Simulation summary

| formula | symmetry | case | observed | functional | remark | result |
|---|---|---|---|---|---|---|
| CuO | P4_2/mmc, #131 | - | CuO (C2/c): volume 10.13 Å³/atom (diffraction) | PET-OMAD-S (machine-learned potential) | - | average volume per atom 11 Å³ per atom |
| In3GaAl2P6 | Pmm2, #25 | - | - | SOGGA11-X | - | calculated min. direct gap 4.009 eV |
| Pb3CdTe4 | Pmmm, #47 | ε_biax = -1% in the (001) plane | - | GFN1-xTB (tight binding) | without LO-TO splitting | top zone-centre optical mode 156 cm⁻¹ |
| Mg2Zn2S3Se | P3m1, #156 | +1% axial strain in the [11-20] direction | - | PET-OMat-S (machine-learned potential) | - | strain energy per atom 0.458 meV/atom; uniaxial stress σ (positive in tension) 0.634 GPa |
| Ga3Al2N3P2 | R3m, #160 | - | - | HISS | - | average volume per atom 14 Å³ per atom |
| KAgAlGaS4 | I-4, #82 | - | - | hybrid DFT (HSE06) | - | calculated band gap Eg 2.4 eV |
| TaAg3 | P-6m2, #187 | - | - | DFT (PBEsol) | - | DOS within ~0.2 eV of EF 0.476 states/eV per atom; average Fermi velocity 6.368 10⁵ m/s; isotropically averaged Drude plasma energy 6.050 eV; basal-plane Drude plasma energy ħω_p 6.828 eV; c-axis Drude plasma frequency 4.069 eV; directionally averaged resistivity–mean free path product 10.86 10⁻¹⁶ Ω m² |
| Ag2CdGeS2Se2 | C2, #5 | - | - | PET-MAD-S 1.6 (machine-learned potential) | - | bulk modulus B0 50 GPa |
| Y2Pt3NiAl2 | P3m1 | - | - | DFT (r2SCAN) | - | enthalpy of formation -1.1 eV per atom |
| RhCoP | F-43m | - | - | DFT (r2SCAN) | without LO-TO splitting | top zone-centre optical mode 367 cm⁻¹ |
| AgGaSTe | I2_12_12_1, #24 | - | - | evGW@r²SCAN | - | calculated band gap Eg 1.7 eV |
| CsScSeTe | R3m, #160 | - | - | DFT (r2SCAN) | - | calculated min. direct gap 1.817 eV |